DFT results

Formula, Symmetry, System, Theory, Remark, Result, lab value
RuW, "R3̄m, #166", -, PBE, doubtful: it includes the strain energy of another functional's geometry, formation energy from the elements 0.2 eV per atom, -
zincblende hafnium carbide, -, "(110)-oriented surface, film 7.1 angstroms in thickness", PBE, -, E_vac − E_VBM 3.3 eV, -
Hg₂SeTe, "P3m1, #156", -, PET-MAD-S 1.6 (machine-learned potential), -, mean atomic volume 33 Å³/atom, -
CuMn₃C, "R3̄m, #166", -, PBEsol, -, a-axis lattice constant 5.350 angstrom; unit-cell parameter c 6.546 angstrom; mass per unit volume 7.381 g/cm3; average nearest-neighbor distance 2.047 angstrom; avg. distance from C to its 6 NNs 1.891 angstrom, -
Cd₂MgTe₃, "P3m1, #156", "(112̄0)-oriented surface, film 9.3 angstroms in thickness", HSE06, -, theoretical smallest direct gap 2.460 eV, -
3R-gallium selenide, -, -, PBE+D3(BJ), -, mean atomic volume 25 Å³/atom, GaSe (P63/mmc): volume = 24.13 Å³/atom (diffraction)
Ru₃CoNb₂Ti₂, "Fmmm, #69", -, PBE, -, electronic DOS in a window of about ±0.4 eV centered on the Fermi energy 0.729 states/eV per atom; spin polarisation near the Fermi level 16.53 %; max. atomic spin moment m_s 1.442 μ_B, -
GST124 (GeSb₂Te₄), "R3m, #160", "two-dimensional structure, 1-layer slab", rev-vdW-DF2, doubtful, E_vac − E_VBM 5.3 eV, -
AlIn2As3, Cmc21, -, PBEsol, -, mixing enthalpy with respect to P3m1 InAs and P3m1 AlAs -0.072 meV/atom, -
Y₃LaO₄I₄, "I4mm, #107", -, vdW-DF-cx, -, mean atomic volume 24 Å³/atom, -
ZrHfS₃O, "Amm2, #38", -, SevenNet-0 (machine-learned potential), -, θ_D from the mean sound velocity 339.6 K, -
thallium bismuth telluride (TlBiTe₂), "R3̄m, #166", "(112̄0)-oriented surface, film 4.5 angstroms in thickness", PET-OMat-S (machine-learned potential), -, γ_surf 0.2 J/m2, -
BiSb₃S₂Te₄, "Cm, #8", -, HSE03, -, theoretical electronic band gap 0.3 eV, -
WC-type NbN, P-6m2, "(11-20) surface, 7.4 Å film", PET-MAD-S 1.6 (machine-learned potential), -, γ_surf 3.3 J/m2, -
Ge₂SSe, "Pmc2₁, #26", -, LDA, -, theoretical smallest direct gap 0.918 eV, "Ge2SSe (alloy, Pnma): smallest direct gap = 1.38 eV (polarised absorption and photoreflectance)"
CoVSi, "Pnma, #62", "(100)-oriented surface, film 11.8 angstroms in thickness", BLYP, doubtful: it includes the strain energy of another functional's geometry, γ_surf 2.3 J/m2, -
GaInO3, R3c, "(11-20) surface, 10.5 Å film", HSE06@PBE, -, electron affinity 5.3 eV, -
HgCdI₄, "P4̄m2, #115", -, PBE+D3(BJ), -, second-order elastic constant C13 10.94 GPa; second-order elastic constant C33 16.01 GPa; second-order elastic constant C44 6.98 GPa, -
beta-cobalt, -, "(001)-oriented surface, film 12.2 angstroms in thickness", PBEsol, -, average nearest-neighbor distance 2.431 angstrom; slab thickness between the outermost nuclei 10.32 angstrom; shortest interatomic distance 2.414 angstrom, -
vulcanite (copper monotelluride), "Pmmn, #59", "two-dimensional structure, 3-layer-thick film", PBE+D3(BJ), -, E_vac − E_F 4.3 eV, -
Bi2Se3, -, sheet, PBE+D4, -, electron affinity 5.0 eV, -
HgCdBr₄, -, two-dimensional structure, PBE, -, a-axis lattice constant 4.095 angstrom; lattice constant b 7.113 angstrom; average nearest-neighbor distance 2.834 angstrom; thickness between the outermost atoms 3.172 angstrom; avg. distance from Cd to its 6 NNs 2.828 angstrom, -
chalcopyrite zinc germanium phosphide, "I4̄2d, #122", "(110)-oriented surface, film 7.7 angstroms in thickness", MACE-MPA-0 (machine-learned potential), -, γ_surf 0.6 J/m2, -
Sc2AlN3, I4/mmm, "neutral Al-on-Sc antisite, 30-atom cell, from the pure elements", PBE, -, formation enthalpy 1.6 eV, -